Pd2GeSi (No. 123) (at the lattice parameters of Ni2GeSi) was studied in WC, where its D(E) averaged from about 0.2 eV below to about 0.2 eV above E_F equals 0.387 states/eV per atom and its average Fermi velocity equals 7.216 10⁵ m/s.
MgZnW2O8 (No. 3) (+3% (001) biaxial strain) was studied in PBE+U, where its hole effective mass (harmonic mean over directions) equals 2.701 m0.
CaYAl8 (No. 65) (ε_[010] = -1.2%, uniaxial) was studied in DFT-r2SCAN, where its D(E) averaged from about 0.2 eV below to about 0.2 eV above E_F equals 0.539 states/eV per atom.
GaB2As2Sb (No. 156) was studied in DFT (LDA), where its density equals 5.691 g/cm³, its mean nearest-neighbour distance equals 2.184 angstrom, its lattice parameter a equals 3.667 angstrom, its cell parameter along the c axis equals 9.092 angstrom and its mean distance between the boron site and the 4 closest atoms equals 2.211 angstrom.
Mn2NiGaN (P4/mmm) (+1.8% shear strain between [001] and [100]) was studied in DFT-PBEsol, where its D(E) averaged from about 0.2 eV below to about 0.2 eV above E_F equals 0.558 states/eV per atom, its near-E_F spin polarization equals 0.95 %, its maximum spin magnetic moment on a single atom equals 1.613 μB, its ΔE vs. the undeformed cell equals 0.696 meV atom⁻¹ and its shear stress τ equals 1.172 GPa.
K4Cl3Br (No. 47) (+1.2% (010) biaxial strain) was studied in DFT (LDA), where its computed VBM–CBM gap equals 4.43 eV.
Within DFT-PBE, BaCaSn2O6 (No. 123) is found to have a cell volume per atom of 14.0 Å^3/atom.
CuAgCl2 (P4/mmm) was studied in DFT-PBE, where its G_H equals 5.76 GPa, its VRH Young's modulus equals 16.62 GPa, its C11 equals 55.98 GPa, its C12 equals 42.21 GPa, its C13 equals 45.18 GPa and its C33 equals 54.39 GPa.
Within DFT-PBE, In2O3 (No. 62) is found to have an energy relative to the Ia-3 phase of 223.2 meV atom⁻¹.
Within DFT-PBE, NiPtCd2Al8 (No. 10) ((001) biaxial strain, ε_∥ = +1.5%, ε_⊥ = 0) is found to have a D(E) averaged from about 0.4 eV below to about 0.4 eV above E_F of 0.317 states/eV per atom.
Heusler MnCo2Si was studied in SCAN, where its net magnetic moment μ equals 1.25 μ_B/atom. Measurements on it find a saturation moment per atom of 1.27 μB.
Within DFT-r2SCAN, Ba2ScMn3O8 (No. 123) is found to have a net magnetic moment μ of 0.86 μ_B/atom.
D022 TaPd3 (I4/mmm) was studied in DFT-PBEsol, where its D(E) averaged from about 0.2 eV below to about 0.2 eV above E_F equals 0.354 states/eV per atom, its average Fermi velocity equals 5.330 10⁵ m/s, its unscreened plasma energy averaged over polarisation directions equals 4.474 eV, its ab-plane unscreened plasma frequency equals 4.681 eV, its c-axis unscreened plasma energy equals 4.028 eV and its directionally averaged resistivity–mean free path product equals 14.87 10⁻¹⁶ Ω m².
Within DFT-r2SCAN, RbNb2O5 (No. 65) (-0.75% (001) biaxial strain) is found to have a cell volume per atom of 12.6 Å^3/atom.
Within HSE06@PBE, SnZnO2 (No. 99) is found to have a computed E_g (direct) of 2.489 eV.
Ag3Cu2In (No. 187) (-1.5% (0001) biaxial strain) was studied in DFT-PBE, where its mean biaxial stress (tension positive) equals -2.701 GPa.
Within DFT-PBE, 4H-SiC (P63mc) (+2.4% biaxial strain in the (0001) plane, other dimensions held) (remark: without LO-TO splitting) is found to have a highest Γ-point phonon frequency of 867 cm^-1. Measurements on unstrained SiC (3-layer polytype, F-43m) find a highest zone-centre phonon of 795 cm⁻¹ (Raman).
Within PET-OMat-S (machine-learned potential), SiSn (No. 166) (-1% (11-20) biaxial strain) is found to have a lowest Γ-point phonon frequency excluding acoustic modes (imaginary reported as negative) of 49.19 cm^-1.
ScSbSe2Te (No. 160) was studied in DFT (LDA), where its C13 equals 19.53 GPa, its C33 equals 54.54 GPa, its C44 equals 20.12 GPa and its Voigt-Reuss-Hill Poisson ratio ν_VRH equals 0.252.
Within DFT-PBE, Mn2SeSO8 (No. 38) (+2% (001) biaxial strain) (remark: doubtful) is found to have a CBM effective mass of 1.39 m0.
Within PET-OMat-S (machine-learned potential), W4AlS8 (No. 216) is found to have an E_f of -0.74 eV atom⁻¹.
Within PET-OMat-S (machine-learned potential), Mg2PtPb (P63/mmc) (at 0.5 GPa) is found to have a cell volume per atom of 20.9 Å^3/atom.
Within MACE-MPA-0 (machine-learned potential), TaNbCr3Mn (No. 160) is found to have a cell volume per atom of 13.7 Å^3/atom.
Within DFT (LDA), Y2Zn17 (No. 166) (+2.4% uniaxial deformation along [0001], cell otherwise fixed) is found to have a computed VBM–CBM gap of 0.00 eV.
HfTi2W3N6 (No. 156) (+1% (0001) biaxial strain) was studied in PET-OMAD-S (machine-learned potential), where its cell volume per atom equals 10.2 Å^3/atom.
Within DFT-PBEsol, cubic perovskite RbCdF3 (strained +2.25% in shear between [001] and [110]) is found to have a lowest Γ-point phonon frequency excluding acoustic modes (imaginary reported as negative) of 49.14 cm^-1, a mean high-frequency relative permittivity of 2.455 and an orientationally averaged refractive index in the long-wavelength limit of 1.567.
Ba2BiTaO6 (No. 123) was studied in RPBE (remark: doubtful: it includes the strain energy of another functional's geometry), where its E_f equals -2.21 eV atom⁻¹.
Within DFT-PBEsol, ZrTiV4Si12 (No. 3) is found to have a D(E) averaged from about 0.4 eV below to about 0.4 eV above E_F of 0.363 states/eV per atom.
SrMnCO2 (No. 47) (ε_[100] = +1%, uniaxial) was studied in DFT-PBE, where its D(E) averaged from about 0.4 eV below to about 0.4 eV above E_F equals 0.323 states/eV per atom and its maximum spin magnetic moment on a single atom equals 1.826 μB.
Within DFT-PBEsol, an ultrathin sheet of BiSbSe3 (in-plane strain: +4.8%, biaxial) is found to have an electron affinity χ of 5.68 eV.
Within DFT-r2SCAN, SiGeP2O (No. 4) is found to have a density of 3.096 g/cm³, a mean nearest-neighbour distance of 1.917 angstrom, a lattice parameter a of 5.971 angstrom, a b-axis length of 5.940 angstrom, a cell parameter along the c axis of 6.046 angstrom and a lattice parameter β (conventional cell) of 116.7 °.
Within DFT-PBEsol, Al2InGaO6 (No. 164) is found to have a cell volume per atom of 10.3 Å^3/atom.